Simulation summary

Within r2SCAN+D4, CuCl2 in Pnnm is found to have a largest atomic magnetic moment of 0.56 μ_B, a saturation magnetization of 0.00 T and a FM stabilisation energy against the most favourable competing order of -1 meV per magnetic atom. When CuCl2 (C2/m) is measured, the ordered moment is 0.5 μB (for Cu, at 2 K, by neutron diffraction, on a powder).

Within r²SCAN, CuUAsN in P4/nmm is found to have an atomic volume of 15.4 Å³ per atom.

Within HSE, ordered K0.6Na2.4IF2 in P4/mmm is found to have a calculated Eg of 4.78 eV.

Within GGA-PBE, Li2AgPb in F-43m is found to have an atomic volume of 19.3 Å³ per atom. In experiments on it, the volume is 18.61 Å³/atom (diffraction).